Simulation summary

Q: What does r²SCAN give for Ru2MoAl [Fm-3m]?
A: The ΔHf is -0.4 eV atom⁻¹.

Task: estimate the r2SCAN+rVV10 result for Zn₂MgO₃ [Cmc2₁].
Answer: ΔHf -2.1 eV atom⁻¹

Task: estimate the r²SCAN result for AlZn [R3̄m].
Answer: ΔHf 0.0 eV atom⁻¹

Task: estimate the r2SCAN+U+rVV10 result for Mn₇Sb₁₀O₁₈Cl₈ [P1̄].
Answer: crystal density 4.62 g cm⁻³ and formation energy with respect to competing phases -3 meV/atom

Task: estimate the r²SCAN result for the (0 1 0) surface plane of Cs₂Te₂ [Pbam].
Answer: surface energy 0.1 J/m^2

When AgYbS2 (I41/amd) is measured, the volume is 21.16 Å³/atom (diffraction).
Task: estimate the r2SCAN+rVV10 result for AgYbS₂ [I4₁/amd].
Answer: average volume per atom 21 Å³/atom

Task: estimate the r²SCAN result for Hf2TaRu5B2 [P4/mbm].
Answer: crystal density 12.97 g cm⁻³, formation energy with respect to competing phases -69 meV/atom, cohesive energy of the solid 7.21 eV atom⁻¹ and density of states at the Fermi energy 0.30 per eV per atom

Q: What does r²SCAN give for interstitial B in ordered Sc₀.₂₅Al₀.₇₅N [Cm] (remark: with the framework broken)?
A: The Eb of one added B atom is -4.05 eV.

Task: estimate the r²SCAN result for Sn₃ZnSr₂ [P6₃/mmc].
Answer: mean energy for a set of vacant lattice sites 0.73 eV

Q: What does r2SCAN+rVV10 give for SnC₂O₆ [R3̄]?
A: The ΔHf is -1.5 eV atom⁻¹.

Q: What does r²SCAN give for the (001) surface of LuTiSb [I4/mmm]?
A: The workfunction is 2.6 eV.

Q: What does r2SCAN+rVV10 give for Y2CuSb4 [C2/m]?
A: The weighted surface energy of the Wulff shape is 0.91 J/m^2, the area fraction of the dominant facet family in the Wulff shape is 20 %, the flatness of the equilibrium crystal shape is 1.066, the crystal elongation from the Wulff construction is 1, the sphericity Ψ of the equilibrium particle shape is 0.95 and the ΔEf (5 nm particle) is -0.614 eV atom⁻¹.

Q: What does r²SCAN give for the (101̄0) surface plane of RuCoNb [P6₃/mmc]?
A: The surface energy is 2.5 J/m^2.

Task: estimate the r²SCAN result for the (023) surface of La3CuO [Cmcm] (remark: perhaps lowered by a distortion).
Answer: surface energy 0.8 J/m^2

Q: What does a search for surface states (r2SCAN) give for InBiS₂ [P2₁/c] (remark: may differ on a face or cut of like energy; a narrow gap among heavy atoms, without spin-orbit coupling)?
A: The semilocal-DFT surface bandgap is 0.60 eV.

Q: What does r²SCAN give for the (1 1 2) surface plane of TiGe₄O₁₀ [P1̄]?
A: The ionization potential is 8.0 eV.